Simulation summary

Q: What does HSE06 hybrid DFT give for the (110) surface of AgBi2F8 [C2/m] (7.0 Å film)?
A: The DOS within ~0.2 eV of E$_{F}$ is 0.348 states/eV per atom.

Task: estimate the r2SCAN meta-GGA result for the (0001) CmCl$_{3}$ surface [P6$_{3}$/m] (t$_{film}$ = 10.3 Å).
Answer: max. atomic spin moment m$_{s}$ 6.814 μB

Q: What does HSE06 hybrid DFT give for the (100) intermetallic Rh$_{8}$Pt surface [I4/mmm] (t$_{film}$ = 8.1 Å)?
A: The work function is 4.26 eV.

Q: What does r2SCAN meta-GGA give for Al substituting for Sn (site 1 of 2) in Ge3Sn2SiN8 [Pm] (1 in 4)?
A: The energy of substitution is -2.78 eV.

Q: What does HSE06 hybrid DFT give for magnesium zinc tin arsenide (MgZnSn$_{2}$As$_{4}$) [I$\bar{4}$]?
A: The calculated largest spacing between adjacent energy levels near the Fermi level is 0.917 eV and the calculated HOMO-LUMO gap is 0.917 eV.

Q: What does r2SCAN meta-GGA give for the (100) surface of ScAgSe2 [P212121] (9.9 Å film)?
A: The CBM depth below vacuum is 4.29 eV.

Q: What does r2SCAN meta-GGA give for a neutral missing As atom (8-fold site) in As3 Ge1 Hf2 [P$\bar{4}$m2] (calculated in a cell of 24 atoms)?
A: The DOS within ~0.4 eV of E$_{F}$ is 0.348 states/eV per atom.

Task: estimate the DFT (PBEsol) result for a neutral missing Mg atom in intermetallic CaMg$_{2}$La [Fm$\bar{3}$m] (calculated in a cell of 32 atoms).
Answer: DOS within ~0.4 eV of E$_{F}$ 0.970 states/eV per atom

Task: estimate the HSE06 hybrid DFT result for C substituting for P in Ti4N2PSb [P-6m2] (1 in 4).
Answer: DOS within ~0.4 eV of E$_{F}$ 0.443 states/eV per atom

Task: estimate the r2SCAN+D3(BJ)-ATM result for a W dopant on a Lu site in zircon LuVO$_{4}$ (1-in-6 replacement).
Answer: energy of substitution 7.73 eV

Q: What does DFT (PBEsol) give for the (10$\bar{1}$0) intermetallic PdSn surface [P6$_{3}$/mmc] (t$_{film}$ = 10.6 Å)?
A: The DOS within ~0.2 eV of E$_{F}$ is 0.483 states/eV per atom.

Q: What does r2SCAN meta-GGA give for rutile RuO$_{2}$?
A: The mean atomic volume is 10.4 Å^3/atom.
Experiment gives it a volume of 10.45 Å³/atom (diffraction).

Task: estimate the r2SCAN meta-GGA result for SrPd2AsP3 [Imm2].
Answer: bulk modulus 93 GPa

Q: What does HSE06 hybrid DFT give for a Ca dopant on a vanadium site in zircon ScVO$_{4}$ (1-in-8 replacement)?
A: The calculated largest spacing between adjacent energy levels near the Fermi level is 2.351 eV, the calculated HOMO-LUMO gap is 2.351 eV, the total spin magnetic moment of the cell is 3 μB and the max. atomic spin moment m$_{s}$ is 0.858 μB.
In the lab, undoped ScVO4 (I41/amd) shows an optical gap of 3.49 eV (77 K, lowest band of the luminescence excitation spectrum).

Task: estimate the r2SCAN meta-GGA result for Ti substituting for Zr (next to 3 C and 3 N) in Hf5Zr2C3N4 [Cm] (1 in 6).
Answer: lattice parameter a 5.611 angstrom, lattice parameter b 3.240 angstrom, cell length c 18.61 angstrom, average nearest-neighbor distance at the 6-coordinate dopant site 2.266 angstrom and volumetric strain based on volume per atom -0.939 %

Task: estimate the HSE03 result for the (110) surface of IrNiCu4 [P4/mmm] (9.2 Å film) (remark: doubtful: it includes the strain energy of another functional's geometry).
Answer: surface energy γ 1.90 J m⁻²